DFT results

We ran phonons alone in PBEsol, with the spins held in order, at 300 K on Co$_{4}$MnTa (F$\bar{4}$3m, #216) and found that its phonon-limited electron mean free path at 300 K is 5.7 nm and its phonon contribution to the electrical resistivity at 300 K is 32.44 μΩ cm.

We ran r2SCAN on a (21$\bar{3}$1)-oriented Mo$_{6}$CsSe$_{7}$ surface (R$\bar{3}$, #148) and found that its surface energy σ is 0.26 J/m^2.

We ran r2SCAN+rVV10 on CaGeSe$_{2}$ (Pm, #6) and found that its cell volume per atom is 25.0 Å³ per atom.

When chalcopyrite zinc silicon diphosphide is calculated with r2SCAN+rVV10, the bulk modulus B$_{0}$ is 96 GPa. Measurements on ZnSiP2 (I-42d) find a bulk modulus of 97.5 GPa (powder).

We ran r2SCAN on Cu$_{3}$SiSe$_{4}$ (I$\bar{4}$2m, #121) and found that its r2SCAN square-wire resistivity ρ (w = 8 nm, T = 300 K) is 72.4 μΩ cm.

When the (113) surface of TiCuSiAs (P4/nmm) is calculated with r2SCAN, the electron work function is 4.58 eV.

When the (21-31) surface of TaGeH (P-6m2) is calculated with r2SCAN, the surface energy σ is 1.92 J/m^2.

We ran r2SCAN on CuCr2S4 (Fd-3m) and found that its cell volume per atom is 17.0 Å³ per atom. Measurements on it find a volume of 16.91 Å³/atom (diffraction).

We ran Boltzmann equation in r2SCAN+U on Cu7V6O19 (P-1) and found that its wave-like tunneling fraction of the lattice thermal conductivity at 300 K from the Boltzmann transport equation with r2SCAN+U is 23.53 % and its mean relative phonon linewidth at 300 K (BTE, r2SCAN+U) is 5.51 %.

When CsTbO2 (P63/mmc) is calculated with r2SCAN+rVV10, the E$_{form}$ is -2.98 eV atom⁻¹.

We ran HSE06+D3 on Ga$_{5}$Er$_{3}$O$_{12}$ garnet and found that its cell volume per atom is 11.1 Å³ per atom. Measurements on it find a volume of 11.50 Å³/atom (diffraction).

We ran r2SCAN on the (101) surface of LaCoNiAs2 (P4/nmm) (no spin) and found that its surface energy σ is 1.18 J/m^2.